DFT results

With r²SCAN, we obtain for GaAl2BN4 in I-42m (-2% biaxial strain parallel to (001)) (remark: without LO-TO splitting) a highest phonon wavenumber at q = 0 (without LO–TO splitting) of 823 cm^-1.

With vdW-DF-C09, we obtain for Ge8SiC in Imm2 (-2.4% biaxial strain parallel to (001)) an average volume per atom of 20.1 Å3/atom.

With PET-MAD-S 1.6 (machine-learned potential), we obtain for MgTe in P42/mnm (at 1 GPa) an average volume per atom of 34.2 Å3/atom. As measured, MgTe (P63mc) at ambient pressure has a volume of 32.42 Å³/atom (diffraction).

Calculations on In2Al2N3Sb in Cm with r²SCAN yield a ΔHf of -0.27 eV atom⁻¹.

Calculations on ordered Cs2AgP0.5As0.5 in Amm2 with PBEsol yield an average volume per atom of 34.1 Å3/atom.

Calculations on NaLiCdO2 in P3m1 (+3% biaxial strain parallel to (11-20)) with PBEsol yield a frequency of the lowest Γ-point optical mode (negative values denote imaginary frequencies) of 111.8 cm^-1.

Calculations on HfRhPdZn in I-4m2 (on the lattice of HfRhNiZn) with PBEsol yield a basal-plane resistivity due to electron-phonon scattering at 300 K of 29.43 micro-ohm cm, an e-ph resistivity at 300 K (I ∥ c) of 3.742 micro-ohm cm, a λ of 0.187 and a mean free path le of conduction electrons at 300 K of 15.27 nm.

With GW (G₀W₀@r²SCAN), we obtain for SrFe2S4 in I4/m (constrained to the BaFe2S4 lattice) a calculated band gap of 2.68 eV.

With r²SCAN, we obtain for MgYInCu in F-43m a λ of 0.415 and a mean free path le of conduction electrons at 300 K of 8.239 nm.

With PBEsol, we obtain for MgCd2S3 in I-4m2 (remark: without LO-TO splitting) a highest phonon wavenumber at q = 0 (without LO–TO splitting) of 347 cm^-1.

Calculations on Ba2ScO3Cl in P4/nmm with r²SCAN yield an a-axis lattice constant of 4.201 Å, a c of 14.89 Å, a crystal density of 5.095 g/cc and an avg. NN distance rNN of 2.380 Å.

With PBEsol+DMFT, we obtain for TiAuGa in F-43m (-1.2% biaxial strain in the (001) plane) a maximum PM-phase persistent d-shell moment of 0.025 Bohr magnetons and a maximum instantaneous local moment of a d shell of 1.626 Bohr magnetons.

With PET-OMAD-S (machine-learned potential), we obtain for ordered Mg0.5Hg0.5SnTe2 in P2/m (remark: without LO-TO splitting) a highest phonon wavenumber at q = 0 (without LO–TO splitting) of 191 cm^-1.

With PBEsol, we obtain for TiPtCu2 in P4/mmm an average volume per atom of 13.4 Å3/atom.

Calculations on VNbC2 in P-6m2 with rMS-RPBEl yield a ΔHf of -0.33 eV atom⁻¹.

With AM05, we obtain for FePtNi in I4mm (+2.4% biaxial strain parallel to (110)) a net magnetization of 1.27 Bohr magnetons per atom.